First-principles data

When Al₄P₂AsSb (space group R3m) is calculated with PBE, the volume is 23.6 Å^3/atom.
When AgPd₂AuGe₂ (space group P3m1) (with the lattice vectors of AgPd₂AuSn₂) is calculated with PBEsol, the mean NN distance is 2.689 angstrom and the average Ge-site bond length (14 nearest neighbors) is 3.035 angstrom.
When MgZn2O3 (space group Cmc21) is calculated with LDA, the theoretical lowest direct band-gap energy E_dir is 1.436 eV. In the lab, MgZn2O3 (alloy, P63mc) shows a band gap of 3.99 eV (film, optical transmission).
When BaSrZrTiO₆ (space group Pmm2) is calculated with rSCAN, the CBM effective mass is 2.21 mₑ.